First-principles data

According to PBE0@PBE, orthorhombic GeS in Pnma has a calculated E_gap of 2.27 eV. As measured, GeS (Pnma) has a band gap of 1.8 eV (300 K).
At the DFT-r2SCAN level, the (11-20) surface of LiBC in P63/mmc (8.2 Å film) shows a calculated E_gap of 1.47 eV.
At the PBE+D3+SOC level, a two-dimensional (2D) nanosheet of Ga2 Se1 Te1 in P3m1 (3 layers) shows a calculated E_gap of 0.73 eV. As measured, GaTe0.5Se0.5 (alloy, monoclinic, C2/m) has a band gap of 1.8 eV (nanostructure, photoluminescence).
At the DFT-r2SCAN level, the zinc copper oxide ZnCu2O3 in Pmmn shows a calculated E_gap of 0.00 eV.
At the rSCAN level, an Al3 As2 Sb1(100) slab in I-4m2 (8.3 Å film) shows a calculated E_gap of 1.06 eV.
According to HSE06@PBE, spinel CdAl2O4 in Fd-3m has a calculated E_gap of 4.22 eV.
According to DFT (LDA), the (111) surface of Ta in Im-3m (6.6 Å film) has a calculated E_gap of 0.00 eV. In experiments on bulk Ta (Im-3m), the band gap is 0 eV (a metal, no gap).
At the RPBE+D3 level, the (0001) surface of α-quartz SiO2 in P3221 (5.5 Å film) shows a calculated E_gap of 3.56 eV. Experimentally, bulk SiO2 (quartz, P3121) has a band gap of 9.0 eV (approximate).
At the HSE06@PBE level, the hafnium zirconium sulfide HfZrS4 in P21/c shows a calculated E_gap of 1.33 eV.
At the revPBE level, MgCd2PAs in P3m1 shows a calculated E_gap of 0.28 eV.
According to HSE06@PBE, Mg1 O3 Si1 in C2/m has a calculated E_gap of 6.33 eV. In experiments on Mg1 O3 Si1 (enstatite, Pbca), the band gap is 8.8 eV (300 K, normal-incidence specular reflectance).
According to DFT-HSE06, C4 Si3 Sn1 in P3m1 has a calculated E_gap of 1.94 eV.
According to PBE+D3(BJ), intermetallic LaCu2Sn2 in P4/nmm has a calculated E_gap of 0.00 eV.
According to DFT-HSE06, a film, in (10-10) orientation, of zirconium sulfide ZrS (about 12 Å thick, with N for the outermost S) has a calculated E_gap of 0.00 eV.
According to DFT (LDA), the (100) surface plane of aluminum oxide Al2O3 in Pbcn (3.5 Å film) has a calculated E_gap of 2.91 eV. In the lab, bulk Al2O3 (α, R-3c) shows a band gap of 8.8 eV (300 K).
According to DFT (LDA), an α-quartz GeO2(0001) slab (11.6 Å film) has a calculated E_gap of 3.15 eV. When bulk GeO2 (hexagonal, quartz type, P3121) is measured, the band gap is 6.6 eV.
According to r2SCAN+SOC, chalcopyrite MgSiN2 has a calculated E_gap of 4.05 eV. When MgSiN2 (Pna21) is measured, the band gap is 5.6 eV (X-ray emission and absorption).
According to HSE03, a two-dimensional (2D) nanosheet of I-Cu2WS4 in I-42m (2 layers) has a calculated E_gap of 2.27 eV. Measurements on bulk Cu2WS4 (I-42m) find a band gap of 2.1 eV (powder, diffuse reflectance).
According to DFT-PBE, the (110) surface plane of cobalt copper arsenide CoCuAs4 in P-1 (5.8 Å film) has a calculated E_gap of 0.00 eV.
At the DFT-r2SCAN level, a film, in (001) orientation, of intermetallic Ti2Ag (about 12 Å thick, with Zr for the outermost Ti) shows a calculated E_gap of 0.00 eV.
At the HSE06@PBE level, a Cd3 S1 Se1 Te1(010) slab in Imm2 (6.6 Å film) shows a calculated E_gap of 1.91 eV.
At the HSEsol level, the (010) surface plane of sodium silver chloride Na2Ag3Cl5 in C2/m (3.9 Å film) shows a calculated E_gap of 4.04 eV.
At the PBE+D3(BJ) level, a two-dimensional (2D) nanosheet of 4H-SnS2 in P63mc (1 layer) shows a calculated E_gap of 1.57 eV. Measurements on bulk SnS2 (4-layer polytype, P63mc) find a band gap of 2.22 eV (optical absorption).
At the DFT-PBE level, Ge1 O8 Si1 Sn2 in Immm shows a calculated E_gap of 1.12 eV.
According to vdW-DF2, the indium aluminum selenide In3AlSe4 in P3m1 has a calculated E_gap of 0.71 eV.
At the PW91 level, As1 Ni6 P2 in P-6 shows a calculated E_gap of 0.00 eV.
According to HSE06+D3(BJ), a sheet of 6H-CdI2 in P-3m1 (1 layer) has a calculated E_gap of 3.44 eV. Experiment gives bulk CdI2 (phase not stated) a band gap of 3.1 eV (bulk).
At the rev-vdW-DF2 level, a film, in (110) orientation, of intermetallic LiIrGa2 (about 8 Å thick) shows a calculated E_gap of 0.00 eV.
At the DFT-PBE level, an intermetallic Au3CuSn4(100) slab in C2/m (16.5 Å film) shows a calculated E_gap of 0.00 eV.
According to DFT-HSE06, the (11-20) surface of BeCdHgSe3 in P3m1 (6.1 Å film) has a calculated E_gap of 2.32 eV.
According to r2SCAN0, the sodium tantalum niobium oxide Na2TaNbO6 in P4/m has a calculated E_gap of 4.36 eV.
At the HSEsol level, TaNb3P2N2 in Pm shows a calculated E_gap of 0.00 eV.